- tetragonal TlInClBr [P4mm], -1% uniaxial deformation along [001]: DFT-PBE mean ε_trans 0.093 %
- tetragonal hafnium titanate [P4̄2₁m], under biaxial strain of +2.4% in the (001) plane: SevenNet-0 (machine-learned potential) energy relative to the unstrained structure 12.43 meV per atom, half-trace of the in-plane stress tensor (compression negative) 6.823 GPa
- anatase HfO2 [I41/amd]: DFT-r2SCAN mean atomic volume 14 Å³/atom; vs experiment: HfO2 (P21/c): volume 11.53 Å³/atom (diffraction)
- monoclinic Al₂Ga₂P₃As [Pm], -1.6% uniaxial deformation along [100]: HSE06@PBE calculated minimum direct band gap 2.087 eV
- MgCl2 [P42/mnm], +2% biaxial strain in the (001) plane, other dimensions held: DFT-PBE nearest-neighbor distance averaged over all atoms 2.506 Å, shortest Cl nearest-neighbour distance 2.506 Å, longest Cl bond length in the first coordination shell 2.664 Å
- rutile SnO2 [P42/mnm], -3% uniaxial strain along [001]: DFT-PBEsol calculated minimum direct band gap 1.081 eV; vs experiment: unstrained SnO2 (rutile, P42/mnm): band gap 3.8 eV (powder, UV-vis-NIR diffuse reflectance)
- SiWO5 [I4mm]: DFT-HSE06 calculated band gap Eg 3.1 eV
- cubic caesium silver indium chloride [Fm3̄m], using the Cs₂AgInBr₆ cell parameters: r2SCAN+D3(BJ)+SOC (remark: doubtful) hole effective mass (harmonic mean over directions) 0.866 m0